With DFT-r2SCAN, we obtain for hexagonal BN (-0.75% biaxial strain in the (0001) plane) a mean electron mass of 0.54 m_e.
Calculations on tetragonal SrAl2ZrO6 (I-42m) with DFT (LDA) yield a mean electron mass of 1.28 m_e.
With AM05, we obtain for ReO3-type WO3 a transverse speed of sound in a polycrystal of 4.337 km/s and an elastic Debye temperature of 598.5 K. In the lab, WO3 (phase not stated) shows a Debye temperature of 380 K (1 to 55 K, calorimetric, heat capacity).
Calculations on monoclinic W2Mo2S7Se (Pm) with rev-vdW-DF2 (remark: doubtful: it includes the strain energy of another functional's geometry) yield an energy of formation of -0.95 eV/atom.
With DFT-PBE, we obtain for tetragonal Ca2Ni4Cu2P5 (I4/mmm) an energy of formation of -0.68 eV/atom.
Calculations on Ni2PdSn (Fm-3m) (on the lattice of Ni2CuSn) with DFT-PBE yield a net moment of 0.00 μB/atom.
With DFT-r2SCAN, we obtain for an ultrathin sheet of BiSbTe2Se a lattice constant a of 4.266 Å, a mean distance to the nearest neighbour of 2.984 Å and a height between the outermost atoms of 7.319 Å.
Calculations on hexagonal ordered W0.5Mo0.5S2 (P-6m2) (at 3 GPa) with PBE+D3(BJ) yield a lattice constant a of 3.126 Å, a lattice constant c of 11.73 Å, a density of 6.823 g/cm³, a mean distance to the nearest neighbour of 2.394 Å, a shortest distance from S to its first shell of neighbours of 2.389 Å and a longest distance from S to its first shell of neighbours of 2.398 Å.
With DFT (LDA), we obtain for trigonal ordered W0.5Mo0.5Al5 (P312) a volume of 14.9 Å³/atom.
Calculations on cubic SnPbS2 (Fd-3m) with DFT-PBEsol yield an energy of formation of -0.50 eV/atom.
With RPBE, we obtain for tetragonal Sc2FeAlO6 (P4/mmm) (at 12 GPa) a net moment of 0.16 μB/atom.
With r2SCAN+rVV10, we obtain for orthorhombic AlB5P6 (Amm2) (at 2 GPa) a volume of 16.3 Å³/atom.
With DFT-PBE, we obtain for monoclinic ordered TiSi0.5Ge0.5 (C2/m) a volume of 15.5 Å³/atom.
With DFT-PBEsol, we obtain for tetragonal CeLaCo2Si2 (P4mm) (+1% biaxial strain in the (001) plane) (remark: doubtful) a density of states within about 0.2 eV of the Fermi level of 1.269 states/eV per atom and a spin polarisation near the Fermi level of 71.00 %.
Calculations on tetragonal LiH2N (-4.5% biaxial strain in the (110) plane) with DFT-r2SCAN (remark: without LO-TO splitting) yield a top optical phonon of 3530 cm-1. When unstrained LiH2N (tetragonal lithium amide, I-4) is measured, the highest zone-centre phonon is 3324 cm⁻¹ (powder, Raman microscopy).
With GFN1-xTB (tight binding), we obtain for InGaP2 (P3m1) (-0.75% biaxial strain in the (10-10) plane) a volume of 23.9 Å³/atom.
Calculations on Ta2Nb2AsP3 (Cm) with PET-MAD-S 1.6 (machine-learned potential) yield a volume of 16.3 Å³/atom.
Calculations on hexagonal LiFeN (P63mc) (+1.5% uniaxial strain along [0001]) with DFT-PBE (remark: without LO-TO splitting) yield a top optical phonon of 714 cm-1.
Calculations on cubic HfO2 with DFT-PBEsol yield a computed smallest direct gap of 3.641 eV. Experiment gives HfO2 (phase not stated) a smallest direct gap of 5.9 eV.
With DFT-PBEsol, we obtain for monoclinic SnSi6Ge7 (C2) (+0.5% biaxial strain in the (100) plane) a lattice constant a of 12.51 Å, a lattice constant b of 5.645 Å, a lattice constant c of 8.923 Å, a density of 4.239 g/cm³, a mean distance to the nearest neighbour of 2.417 Å and a shortest distance from Si to its first shell of neighbours of 2.398 Å.
With DFT (LDA), we obtain for Sn2Ge5Si5 (P3m1) (+3% uniaxial strain along [11-20]) a volume of 22.9 Å³/atom.
Calculations on tetragonal CuCo2Ni (P4/mmm) with MACE-MPA-0 (machine-learned potential) yield a volume of 11.2 Å³/atom.
With DFT-PBEsol, we obtain for NaAgTa2O6 (R3) (at 2 GPa) a mean electron mass of 0.46 m_e.
With PET-OMat-S (machine-learned potential), we obtain for fcc Pt a bulk modulus of 250 GPa. Measurements on it find a bulk modulus of 276 GPa (fcc, 298 K, annealed).